DFT results

Q: What does r2SCAN+rVV10 give for Sc2CI2 (P-3c1, trigonal)?
A: The calculated bandgap is 0.4 eV.

Task: estimate the DFT (r2SCAN) result for NaTa14Nb4S4 (P4/mmm, tetragonal).
Answer: calculated bandgap 0.0 eV

Q: What does hybrid DFT (HSE06) give for RbBa2BiO (P4/mmm, tetragonal)?
A: The calculated bandgap is 0.5 eV.

Task: estimate the DD-RSH-CAM with spin-orbit coupling result for CuAlTeS (Pmc21).
Answer: calculated bandgap 1.3 eV

Q: What does hybrid DFT (HSE06) give for W2TeSe3 (P-6m2)?
A: The calculated bandgap is 1.1 eV.

Q: What does r2SCAN+rVV10 give for Sm3Sc(HO2)(SeO4)4(OH)3·4H2O (P1) (remark: 4f levels left out)?
A: The calculated bandgap is 3.2 eV.

Task: estimate the hybrid DFT (HSE06) result for Bi6CuZr6S19Cl5 (Pmn2_1, orthorhombic).
Answer: calculated bandgap 1.7 eV

Task: estimate the PBE0 result for Tl11CuPa4F32 (Pm, monoclinic).
Answer: calculated bandgap 4.0 eV

Task: estimate the hybrid DFT (HSE06) result for Lu3Cu5In2O10 (C2/m).
Answer: calculated bandgap 2.8 eV

Experimentally, MgZn3Te4 (alloy, F-43m) has a band gap of 2.4 eV (UV-vis-NIR transmittance).
Task: estimate the HSE06 with spin-orbit coupling result for MgZn3Te4 (P-43m, cubic).
Answer: calculated bandgap 2.1 eV

Q: What does hybrid DFT (HSE06) give for Na5Li(C2O4)3 (P-1, triclinic)?
A: The calculated bandgap is 4.9 eV.

Q: What does hybrid DFT (HSE06) give for SrCaBiTaO6 (R3)?
A: The calculated bandgap is 4.7 eV.

Measurements on Ta2O5 (Amm2) find a band gap of 4.0 eV (powder, diffuse reflectance).
Task: estimate the an optimally tuned hybrid with spin-orbit coupling result for Ta2O5 (I41/amd).
Answer: calculated bandgap 4.3 eV

Task: estimate the r2SCAN+rVV10 result for NbMoO4 (P2_1, monoclinic).
Answer: calculated bandgap 0.3 eV

Q: What does hybrid DFT (HSE06) give for Th5N6H2 (R-3m, rhombohedral)?
A: The calculated bandgap is 2.7 eV.

Task: estimate the HSEsol result for La2SnO (C2/c, monoclinic).
Answer: calculated bandgap 0.0 eV

Q: What does hybrid DFT (HSE06) give for GaTi2VO8 (P2/c, monoclinic)?
A: The calculated bandgap is 3.2 eV.

Task: estimate the hybrid DFT (HSE06) result for RaB2O4 (C2/m).
Answer: calculated bandgap 6.5 eV

Task: estimate the DFT (r2SCAN) result for ZrZnGa2 (P4_2/mmc, tetragonal).
Answer: calculated bandgap 0.0 eV

Q: What does r2SCANh give for Y2ScN3 (P-3m1, trigonal)?
A: The calculated bandgap is 1.0 eV.

Task: estimate the r2SCAN+U result for Mo7Si15BAsO48 (P1, triclinic).
Answer: calculated bandgap 1.5 eV

Q: What does r2SCAN+rVV10 give for Mg2ZnBeTe4 (Pm, monoclinic)?
A: The calculated bandgap is 1.3 eV.

Task: estimate the r2SCAN+U result for Ti3SnO8 (P2, monoclinic).
Answer: calculated bandgap 3.0 eV

Q: What does DFT (r2SCAN) give for Mg2Zn3TeS4 (P21)?
A: The calculated bandgap is 3.0 eV.

Q: What does hybrid DFT (HSE06) give for Tl3InO6 (Ia-3, cubic)?
A: The calculated bandgap is 0.8 eV.

Q: What does DFT (r2SCAN) give for Co3CuGe4 (R3, rhombohedral)?
A: The calculated bandgap is 0.0 eV.

Task: estimate the r2SCAN+rVV10 result for Cs2DyLuSe2S2 (Pm) (remark: 4f levels left out).
Answer: calculated bandgap 2.1 eV

Q: What does hybrid DFT (HSE06) give for CuBe2AlS4 (I-4)?
A: The calculated bandgap is 3.5 eV.

Q: What does HSE06+D3 give for Cs4Zn3As2S2 (Pccm, orthorhombic)?
A: The calculated bandgap is 0.2 eV.

Task: estimate the r2SCAN+U result for Ba10CoMo9O40 (I-4, tetragonal).
Answer: calculated bandgap 0.7 eV

Q: What does HSE06 with spin-orbit coupling give for CaCu2SiSe4 (I-42m, tetragonal)?
A: The calculated bandgap is 2.4 eV.

Task: estimate the r2SCAN+rVV10 result for CsIr2Si2 (I4/mmm, tetragonal) (non-spin-polarized).
Answer: calculated bandgap 0.0 eV